{"formula": "ScBi2AlO6", "sg": "R3", "xc": "MACE-MPA-0 (machine-learned potential)", "remark": "without LO-TO splitting", "highest phonon wavenumber at q = 0 (without LO–TO splitting) [cm^-1]": 649}
{"formula": "CoRu", "sg": "P6_3/mmc, no. 194", "xc": "MACE-MPA-0 (machine-learned potential)", "remark": "without LO-TO splitting", "highest phonon wavenumber at q = 0 (without LO–TO splitting) [cm^-1]": 214}
{"formula": "Bi4PO4Br", "sg": "C2/m", "xc": "PBE+D3", "remark": "without LO-TO splitting", "highest phonon wavenumber at q = 0 (without LO–TO splitting) [cm^-1]": 467}
{"formula": "NbSe2", "sg": "P6_3/mmc, no. 194", "case": "in the unit cell of NbS2", "xc": "PBE+D3(BJ)", "remark": "without LO-TO splitting", "highest phonon wavenumber at q = 0 (without LO–TO splitting) [cm^-1]": 345}
{"formula": "CuCa2GaSe4", "sg": "I-42m", "xc": "DFT (PBE)", "remark": "without LO-TO splitting", "highest phonon wavenumber at q = 0 (without LO–TO splitting) [cm^-1]": 231}
{"formula": "Al4Sb3P", "sg": "P-43m", "xc": "MACE-MPA-0 (machine-learned potential)", "remark": "without LO-TO splitting", "highest phonon wavenumber at q = 0 (without LO–TO splitting) [cm^-1]": 339}
{"formula": "hcp Cu", "sg": "P6_3/mmc, no. 194", "case": "+2% biaxial strain parallel to (0001), zero out-of-plane strain", "xc": "DFT (PBE)", "remark": "without LO-TO splitting", "highest phonon wavenumber at q = 0 (without LO–TO splitting) [cm^-1]": 236}
{"formula": "B2 ScRu", "sg": "Pm-3m", "case": "-1.5% uniaxial strain along [110]", "xc": "SevenNet-l3i5 (machine-learned potential)", "remark": "without LO-TO splitting", "highest phonon wavenumber at q = 0 (without LO–TO splitting) [cm^-1]": 186}
{"formula": "AuCrTe2", "sg": "P-3m1, no. 164", "xc": "PET-OMat-S (machine-learned potential)", "remark": "without LO-TO splitting", "highest phonon wavenumber at q = 0 (without LO–TO splitting) [cm^-1]": 173}
{"formula": "CeO", "sg": "Fm-3m, no. 225", "case": "-1.5% biaxial strain parallel to (111)", "xc": "SevenNet-0 (machine-learned potential)", "remark": "without LO-TO splitting", "highest phonon wavenumber at q = 0 (without LO–TO splitting) [cm^-1]": 269}
{"formula": "alpha-GeS", "case": "+2.4% biaxial strain parallel to (100)", "xc": "rev-vdW-DF2", "remark": "without LO-TO splitting", "highest phonon wavenumber at q = 0 (without LO–TO splitting) [cm^-1]": 319}
{"formula": "Ga4Te2SeS", "sg": "Pm, no. 6", "xc": "MACE-MPA-0+D3(BJ) (machine-learned potential)", "remark": "without LO-TO splitting", "highest phonon wavenumber at q = 0 (without LO–TO splitting) [cm^-1]": 281}
{"formula": "Ti2VC3", "sg": "I4/mmm, no. 139", "xc": "DFT (PBEsol)", "remark": "without LO-TO splitting", "highest phonon wavenumber at q = 0 (without LO–TO splitting) [cm^-1]": 700}
{"formula": "Mg2GaVP4", "sg": "I-4, no. 82", "xc": "optB88-vdW", "remark": "without LO-TO splitting", "highest phonon wavenumber at q = 0 (without LO–TO splitting) [cm^-1]": 408}
{"formula": "MgGeO3", "sg": "R32", "case": "at 4 GPa", "experiment": "MgGeO3 (R-3) at ambient pressure: highest zone-centre phonon 719 cm⁻¹ (powder, 293 K, Raman spectroscopy)", "xc": "DFT (PBE)", "remark": "without LO-TO splitting", "highest phonon wavenumber at q = 0 (without LO–TO splitting) [cm^-1]": 699}
{"formula": "CuPt-ordered Ga2PAs", "sg": "R3m, no. 160", "xc": "DFT (PBEsol)", "remark": "without LO-TO splitting", "highest phonon wavenumber at q = 0 (without LO–TO splitting) [cm^-1]": 357}
{"formula": "WMoS2Se2", "sg": "P-6m2, no. 187", "case": "+0.75% strain applied along the [1-100] axis", "xc": "PBE+D3(BJ)", "remark": "without LO-TO splitting", "highest phonon wavenumber at q = 0 (without LO–TO splitting) [cm^-1]": 423}
{"formula": "Al3NP2", "sg": "P3m1, no. 156", "case": "-1.5% biaxial strain parallel to (0001)", "xc": "SevenNet-l3i5+D3(BJ) (machine-learned potential)", "remark": "without LO-TO splitting", "highest phonon wavenumber at q = 0 (without LO–TO splitting) [cm^-1]": 622}
{"formula": "t-ZrO2", "case": "-1.5% strain applied along the [110] axis", "experiment": "unstrained ZrO2 (tetragonal, P42/nmc): highest zone-centre phonon 648 cm⁻¹ (powder, Raman spectroscopy)", "xc": "DFT (PBEsol)", "remark": "without LO-TO splitting", "highest phonon wavenumber at q = 0 (without LO–TO splitting) [cm^-1]": 650}
{"formula": "InP", "case": "-4.5% biaxial strain parallel to (001)", "experiment": "unstrained InP (zinc blende (B3), F-43m): highest zone-centre phonon 306.9 cm⁻¹ (confocal micro-Raman)", "xc": "Vashishta (force field)", "remark": "without LO-TO splitting", "highest phonon wavenumber at q = 0 (without LO–TO splitting) [cm^-1]": 332}
{"formula": "In4GaP3As2", "sg": "R3m, no. 160", "xc": "GFN1-xTB (tight binding)", "remark": "without LO-TO splitting", "highest phonon wavenumber at q = 0 (without LO–TO splitting) [cm^-1]": 360}
{"formula": "SbB5N6", "sg": "Amm2, no. 38", "xc": "GFN1-xTB (tight binding)", "remark": "without LO-TO splitting", "highest phonon wavenumber at q = 0 (without LO–TO splitting) [cm^-1]": 1526}
{"formula": "hexagonal CdSe", "xc": "PET-OMat-S+D3(BJ) (machine-learned potential)", "remark": "without LO-TO splitting", "highest phonon wavenumber at q = 0 (without LO–TO splitting) [cm^-1]": 186}
{"formula": "HfNb3O8", "sg": "P-42m, no. 111", "xc": "SevenNet-l3i5 (machine-learned potential)", "remark": "without LO-TO splitting", "highest phonon wavenumber at q = 0 (without LO–TO splitting) [cm^-1]": 628}
{"formula": "B2AsN", "sg": "P-4m2, no. 115", "xc": "DFT (PBEsol)", "remark": "without LO-TO splitting", "highest phonon wavenumber at q = 0 (without LO–TO splitting) [cm^-1]": 835}
{"formula": "Co3Pt2Pd", "sg": "P4/mmm", "xc": "EAM (force field)", "remark": "without LO-TO splitting", "highest phonon wavenumber at q = 0 (without LO–TO splitting) [cm^-1]": 251}
{"formula": "PtSb2", "sg": "Pa-3, no. 205", "case": "in the unit cell of AuSb2", "experiment": "unstrained PtSb2 (Pa-3): highest zone-centre phonon 202 cm⁻¹ (single crystal, 295 K, far-infrared reflectivity)", "xc": "MACE-MPA-0 (machine-learned potential)", "remark": "without LO-TO splitting", "highest phonon wavenumber at q = 0 (without LO–TO splitting) [cm^-1]": 143}
{"formula": "In4P3Sb", "sg": "Cm", "xc": "r2SCAN meta-GGA", "remark": "without LO-TO splitting", "highest phonon wavenumber at q = 0 (without LO–TO splitting) [cm^-1]": 323}
{"formula": "SrCo2CO", "sg": "Fmmm, no. 69", "xc": "PET-OMat-S (machine-learned potential)", "remark": "doubtful: it relaxed to a cell whose proportions differ from the given one's by over 8%; without LO-TO splitting", "highest phonon wavenumber at q = 0 (without LO–TO splitting) [cm^-1]": 866}
{"formula": "RuIrGeSi", "sg": "P21", "xc": "PET-OMat-S (machine-learned potential)", "remark": "without LO-TO splitting", "highest phonon wavenumber at q = 0 (without LO–TO splitting) [cm^-1]": 419}
{"formula": "hexagonal CdTe", "sg": "P6_3mc, no. 186", "experiment": "CdTe (F-43m): highest zone-centre phonon 141 cm⁻¹ (Raman scattering)", "xc": "MACE-MPA-0 (machine-learned potential)", "remark": "without LO-TO splitting", "highest phonon wavenumber at q = 0 (without LO–TO splitting) [cm^-1]": 131}
{"formula": "La2SbF2Cl", "sg": "P4mm, no. 99", "xc": "PET-MAD-S 1.6 (machine-learned potential)", "remark": "without LO-TO splitting", "highest phonon wavenumber at q = 0 (without LO–TO splitting) [cm^-1]": 285}